Computed values

| Compound | Space group | System | lab value | Functional | Result |
|---|---|---|---|---|---|
| Ag3Hf | P4/nmm | - | - | r²SCAN | ΔH_f -0.02 eV atom⁻¹ |
| defect chalcopyrite Al2CdSe4 | I-4 | temperature: 300, grain: 20 | - | GGA-PBEsol | κ_lat,c (300 K, BTE, PBEsol) 4.43 W m-1 K-1 |
| Ga5Zn3Ba4 | P-6m2 | (10-14) surface plane | - | r²SCAN | surface energy 0.62 J m-2 |
| α-Ga2O3 | R-3c | - | electronic permittivity 3.69 (α, corundum) | r2SCANh | high-frequency relative permittivity 3.83; frequency of the lowest Γ-point optical mode 162 cm^-1; frequency of the highest optical mode at the Γ point (LO–TO splitting included) 721 cm^-1 |
| VMg2Cl6 | C2/m | - | - | r2SCAN+U+rVV10 | ΔH_f -1.98 eV atom⁻¹ |
| L12 YPd3 | Pm-3m | - | - | r²SCAN | modulus of rigidity (G) 58 GPa; E 154 GPa |
| 1T-NbSe2 | P-3m1 | - | - | r2SCAN+rVV10, with independent particles | extinction coefficient k of the film at 365 nm 1.12; real part of the film's complex refractive index at 365 nm 2.89 |
| K2Mg2Si2O7 | P-31m | - | - | r²SCAN | high-frequency relative permittivity 2.79; frequency of the lowest Γ-point optical mode 135 cm^-1; frequency of the highest optical mode at the Γ point (LO–TO splitting included) 1017 cm^-1 |
| Sc3AlN2 | P63/mmc | - | - | phonons alone in r2SCAN, at 300 K | electron MFP at room temperature (r²SCAN, incl. SOC correction if any) 6.3 nm; electron-phonon resistivity ρ_e-ph at room temperature 30.07 μΩ cm |
| FeMgC2 | Amm2 | - | - | GGA-PBEsol | modulus of rigidity (G) 65 GPa; E 170 GPa |
| Zn2CdMg2Te5 | C2 | - | - | r2SCAN+rVV10 | calculated energy band gap 2.15 eV |
| Ba3Ta4O12 | Im-3m | temperature: 300, mass of: Ta, mass: 92.9 | - | Boltzmann equation in r2SCAN, with Ta's mass set to 92.9 | average frequency-normalised phonon broadening at room temperature from Boltzmann transport in r2SCAN with a modified mass for one element 1.33 %; wave-like tunneling fraction of the lattice thermal conductivity at room temperature from the Boltzmann transport equation in r2SCAN with the mass of one element altered 5.42 %; Γ_4ph/Γ_total of heat-carrying phonons at room temperature (r2SCAN, BTE, mass of one element changed) 2.8 %; phonon MFP at 50% κ_L accumulation at room temperature from the r2SCAN BTE with the atomic mass of one element modified 54.8 nm |
| GeAsN3 | P2_1 | - | - | r²SCAN | compression modulus 99 GPa |
| Mn2BiO5 | Pbam | - | - | r²SCAN | modulus of rigidity (G) 75 GPa; E 192 GPa |
| In2PbO5 | Cmcm | - | - | HSE | calculated lowest direct bandgap 1.74 eV; calculated energy gap including spin-orbit interaction 1.58 eV |
| BaCrF5 | P212121 | - | - | derived from displacements and Berry phases for the dielectric response (r2SCAN) | average frequency of the IR-active modes 119 cm^-1 |
| Pd4Ca3Ge4 | Immm | - | - | r²SCAN | modulus of rigidity (G) 44 GPa; E 114 GPa |
| La2GeCl2 | P-3m1 | - | - | r²SCAN | calculated lowest direct bandgap 0.75 eV |
| PdGd | Cmcm | - | volume 22.41 Å³/atom (diffraction) | r²SCAN | average volume per atom 22.9 A^3/atom |
| GaYTe2 | R-3m | - | - | HSE | calculated energy band gap 0.19 eV |
| Zn2HgSe3 | Imm2 | - | - | a photodiode's simulation (drift-diffusion, with HSE06's gap and carriers and r2SCAN+rVV10's spectrum) | saturation photocurrent per unit area 1280.9 A/cm²; quantum efficiency η at λ = 850 nm 87 % |
| Be3ZnSe4 | I-42m | temperature: 300 | - | r²SCAN | r2SCAN-BTE phonon thermal conductivity at room temperature, maximised over all directions 26.09 W m-1 K-1; r2SCAN-BTE orientationally averaged lattice thermal conductivity at room temperature in the isotopically pure limit 29.59 W m-1 K-1; four-phonon contribution to the total scattering rate of heat-carrying phonons at room temperature (BTE, r2SCAN) 6.0 %; thermal-conductivity-weighted median phonon mean free path at room temperature from r2SCAN BTE calculations 188.1 nm; lattice thermal conductivity along the a axis at room temperature from the Boltzmann transport equation with r2SCAN 26.09 W m-1 K-1; component of the lattice thermal conductivity tensor along b at room temperature (DFT-r2SCAN, BTE) 26.09 W m-1 K-1 |
| zincospiroffite (Zn2Te3O8) | - | gap: HSE06, wavelength: 589, thickness: 500 | - | r2SCAN with independent particles and HSE06's gap, at long wavelengths | independent-particle refractive index in the long-wavelength limit 1.98; zero-frequency birefringence at the independent-particle level 0.136 |
| berlinite AlPO4 | P3_121 | (01-12) surface plane | - | r²SCAN | surface energy 0.97 J m-2 |